1. Pt6In2N (Fm-3m): PET-OMat-S (machine-learned potential) (remark: without LO-TO splitting) highest Γ-point phonon frequency 350 cm^-1
2. Ca2CdO3 (Immm): MACE-MPA-0 (machine-learned potential) (remark: without LO-TO splitting) highest Γ-point phonon frequency 394 cm^-1
3. SnSiC (Imm2), same cell size and shape as GeSiC: DFT-PBEsol (remark: without LO-TO splitting) highest Γ-point phonon frequency 763 cm^-1
4. GeBi4Te7 (P-3m1): GFN1-xTB (tight binding) (remark: without LO-TO splitting) highest Γ-point phonon frequency 193 cm^-1
5. BaAl2GaSi (I4mm): hybrid DFT (HSE06) (remark: without LO-TO splitting) highest Γ-point phonon frequency 318 cm^-1
6. LaH2I (P-3m1), +3.6% [11-20]/[0001] shear strain: HSE06+D3 (remark: without LO-TO splitting) highest Γ-point phonon frequency 1061 cm^-1
7. TlScF6 (R-3): MACE-MPA-0 (machine-learned potential) (remark: doubtful; without LO-TO splitting) highest Γ-point phonon frequency 580 cm^-1
8. RbKZnSn (P21/m): DFT (r2SCAN) (remark: without LO-TO splitting) highest Γ-point phonon frequency 238 cm^-1
9. PtZn2 (P-3m1): hybrid DFT (HSE06) (remark: without LO-TO splitting) highest Γ-point phonon frequency 199 cm^-1
10. Mg5ZnO6 (P-3m1), under 10 GPa: DFT-PBEsol (remark: without LO-TO splitting) highest Γ-point phonon frequency 717 cm^-1
11. NaPbSeI (R3m): PET-MAD-S 1.6 (machine-learned potential) (remark: without LO-TO splitting) highest Γ-point phonon frequency 151 cm^-1
12. ordered Ga0.5Al0.5N (R-3m), under 3 GPa: DFT-PBEsol (remark: without LO-TO splitting) highest Γ-point phonon frequency 694 cm^-1
13. Lu3ScSe3O4 (Amm2): SevenNet-l3i5 (machine-learned potential) (remark: without LO-TO splitting) highest Γ-point phonon frequency 499 cm^-1
14. α-SeO2, (001) in-plane biaxial strain of -2%: r²SCAN+D3(BJ) (remark: without LO-TO splitting) highest Γ-point phonon frequency 944 cm^-1
15. Al2Te5 (Cmc21), -1% biaxial strain in the (001) plane: PET-OMAD-S+D3(BJ) (machine-learned potential) (remark: without LO-TO splitting) highest Γ-point phonon frequency 376 cm^-1
16. Lu2Y2GaN5 (R-3m): DFT (r2SCAN) (remark: without LO-TO splitting) highest Γ-point phonon frequency 604 cm^-1
17. HfTaCu (P4/mmm): PET-OMat-S (machine-learned potential) (remark: without LO-TO splitting) highest Γ-point phonon frequency 175 cm^-1
18. BP (R-3m): DFT-PBEsol (remark: without LO-TO splitting) highest Γ-point phonon frequency 845 cm^-1; vs lab value: BP (zinc blende, F-43m): highest zone-centre phonon = 794 cm⁻¹ (300 K, Raman scattering)
19. Zr4RuCu (Cmmm): DFT (r2SCAN) (remark: without LO-TO splitting) highest Γ-point phonon frequency 230 cm^-1
20. Ir5Al4Ge (P4/mmm), -2% [110] uniaxial strain: DFT-PBEsol (remark: doubtful: the k-mesh, or the interpolation on it, may be too coarse; without LO-TO splitting) highest Γ-point phonon frequency 427 cm^-1
21. MgMoN2 (P63/mmc), at 6 GPa: PET-OMAD-S (machine-learned potential) (remark: without LO-TO splitting) highest Γ-point phonon frequency 814 cm^-1
22. ZrSHCl (R3m), -1.2% [1-100] uniaxial strain: r²SCAN+D3(BJ) (remark: without LO-TO splitting) highest Γ-point phonon frequency 1392 cm^-1
23. InGeTe2 (R-3m), +3% biaxial (0001) strain at constant perpendicular cell length: BEEF-vdW (remark: without LO-TO splitting) highest Γ-point phonon frequency 115 cm^-1
24. monoclinic CaGe2O5, -1% [010] uniaxial strain: DFT (r2SCAN) (remark: without LO-TO splitting) highest Γ-point phonon frequency 881 cm^-1
25. AuAgIn4 (P2/m), on the lattice of AuAgSn4: DFT (r2SCAN) (remark: without LO-TO splitting) highest Γ-point phonon frequency 128 cm^-1
26. Na3Hg2In3Te8 (P-4): DFT (r2SCAN) (remark: without LO-TO splitting) highest Γ-point phonon frequency 181 cm^-1
27. SrPtGe3 (I4mm), on the lattice of SrNiGe3: DFT-PBEsol (remark: without LO-TO splitting) highest Γ-point phonon frequency 267 cm^-1
28. Sr2AgAuCu2Si4 (C222): hybrid DFT (HSE06) (remark: without LO-TO splitting) highest Γ-point phonon frequency 386 cm^-1
29. Ti4Ru3Cu (Pmmm): DFT-PBEsol (remark: without LO-TO splitting) highest Γ-point phonon frequency 300 cm^-1
30. SrRuTeO6 (P312), -2.4% uniaxial strain along [0001], other dimensions held: DFT-PBEsol (remark: without LO-TO splitting) highest Γ-point phonon frequency 670 cm^-1
31. rhombohedral BaTiO3, (11-20) in-plane biaxial strain of -0.8%: DFT (r2SCAN) (remark: without LO-TO splitting) highest Γ-point phonon frequency 533 cm^-1; vs lab value: unstrained BaTiO3 (R3m): highest zone-centre phonon = 522 cm⁻¹ (single crystal, Raman scattering)
32. 3R-TaS2 (R3m), -3% uniaxial strain along [0001]: r²SCAN+D3(BJ) (remark: without LO-TO splitting) highest Γ-point phonon frequency 413 cm^-1; vs lab value: unstrained TaS2 (2H, P63/mmc): highest zone-centre phonon = 404 cm⁻¹ (single crystal, 300 K, Raman spectroscopy)